{"compound": "LuScS3", "space_group": "No. 62", "method": "r2SCAN", "ΔEf [eV atom⁻¹]": -2.22}
{"compound": "K3Ag2Te2Cl", "space_group": "R-3m", "method": "HSE06", "computed band gap Eg [eV]": 1.61}
{"compound": "rubidium auride oxide", "space_group": "No. 63", "system": "ISPIN = 1", "method": "r2SCAN", "volume [A^3/atom]": 32.2, "expt.": "Rb3AuO (Pm-3m): volume 33.29 Å³/atom (diffraction)"}
{"compound": "Li2CuSn", "space_group": "No. 216", "method": "r2SCAN", "crystal density [g cm⁻³]": 5.32, "formation energy ΔEcp relative to the most competing phases [meV per atom]": -11, "cohesion energy [eV atom⁻¹]": 2.91, "DOS at the Fermi level [per eV per atom]": 0.25}
{"compound": "CsCoO2", "space_group": "No. 19", "method": "r²SCAN+rVV10", "crystal density [g cm⁻³]": 5.31, "formation energy ΔEcp relative to the most competing phases [meV per atom]": 20, "cohesion energy [eV atom⁻¹]": 4.34}
{"compound": "LuZr2N2", "space_group": "No. 71", "method": "r2SCAN", "crystal density [g cm⁻³]": 8.37, "cohesion energy [eV atom⁻¹]": 6.63, "DOS at the Fermi level [per eV per atom]": 0.50}
{"compound": "BiCdO2I", "space_group": "No. 11", "method": "HSE06", "computed minimum vertical gap between the valence and conduction bands [eV]": 3.43, "expt.": "BiCdO2I (alloy, I4/mmm): band gap 2.52 eV (nanostructure, optical absorption edge)"}
{"compound": "Sr2Mn2SbAs3", "space_group": "No. 44", "method": "r²SCAN+rVV10", "highest magnetic moment on any atom [Bohr magnetons]": 3.93, "energetic preference for ferromagnetism over the lowest-lying alternative ordering [meV per magnetic atom]": -449.9}
{"compound": "RbLa2AsS2", "space_group": "No. 164", "method": "r²SCAN+rVV10", "volume [A^3/atom]": 30.1}
{"compound": "TiTa2Os4RhB2", "space_group": "P4/mbm", "method": "PBE", "magnetization M [μB per atom]": 0.00}
{"compound": "BeSb2", "space_group": "C2221", "method": "r2SCAN", "ΔEf [eV atom⁻¹]": 0.04}
{"compound": "La2AgTl", "space_group": "No. 123", "method": "r2SCAN", "highest magnetic moment on any atom [Bohr magnetons]": 0.15, "saturation magnetisation μ_0M_s [T]": 0.06, "absolute spin polarisation at the Fermi level [%]": 18, "energetic preference for ferromagnetism over the lowest-lying alternative ordering [meV per magnetic atom]": 11.6}